Simulation summary

| Compound | Symmetry | Method | Result | measured |
|---|---|---|---|---|
| Ga2ZnGeN4 | Pm | optB86b-vdW | calculated direct gap Eg,dir 0.780 eV | Ga2ZnGeN4 (alloy, P63mc): band gap = 3.02 eV |
| SbInSe2Te | Cm | rVV10 | lowest optical phonon frequency at Γ (imaginary shown as negative) 42.10 cm-1 | - |